Simulation summary

Mo7Ti (#123) was studied in anisotropic Eliashberg theory in r2SCAN, where its superconducting temperature by anisotropic Eliashberg theory in r2SCAN equals 0.0 K.

Measurements on Nb2CAs (P63/mmc) find a superconducting temperature of 2 K (roughly). Nb2CAs MAX phase (#194) was studied in anisotropic Eliashberg theory in r2SCAN, where its superconducting temperature by anisotropic Eliashberg theory in r2SCAN equals 1.0 K.